{"formula": "TaW4Mo3", "sg": "#65", "case": "under uniaxial strain of +2% in the [010] direction", "xc": "PET-OMat-S (machine-learned potential)", "mean atomic volume [Å³ per atom]": 16.4}
{"formula": "alpha-MgH2", "xc": "DFT (PBEsol)", "ε(0)": 10.6}
{"formula": "La2AlAs3", "sg": "#187", "xc": "DFT (PBE)", "mean atomic volume [Å³ per atom]": 26.7}
{"formula": "orthorhombic perovskite BaZrS3", "case": "+1.5% (010) biaxial strain", "measured": "unstrained BaZrS3 (orthorhombic perovskite, Pnma): band gap = 1.96 eV (single crystal, 80 K, photoluminescence)", "xc": "PBE0@PBE", "calculated Eg (direct) [eV]": 2.696}
{"formula": "Ag2InGaS4", "sg": "#82", "xc": "PET-MAD-S 1.6+D3(BJ) (machine-learned potential)", "Hill-averaged shear modulus GH [GPa]": 14.60, "Young's modulus (Voigt–Reuss–Hill average) [GPa]": 40.61, "second-order elastic constant C11 [GPa]": 77.12, "second-order elastic constant C12 [GPa]": 57.64, "second-order elastic constant C13 [GPa]": 55.25, "second-order elastic constant C33 [GPa]": 67.55}
{"formula": "YHF", "sg": "F-43m", "case": "at 4 GPa", "xc": "DFT (LDA)", "mean atomic volume [Å³ per atom]": 11.8}
{"formula": "NiCu2", "sg": "#139", "xc": "DFT (PBEsol)", "mean Fermi velocity ⟨vF⟩ [10⁵ m/s]": 4.895, "direction-averaged Drude plasma frequency [eV]": 6.337, "unscreened plasma energy in the basal plane [eV]": 6.479, "intraband plasma energy for polarisation parallel to the c axis [eV]": 6.043, "direction-averaged ρλ [10⁻¹⁶ Ω m²]": 6.736, "resistivity–mean free path product in the basal plane [10⁻¹⁶ Ω m²]": 6.127}
{"formula": "Ga4Al2P3Sb3", "sg": "#115", "xc": "PBE+D3", "calculated band-gap energy [eV]": 0.27}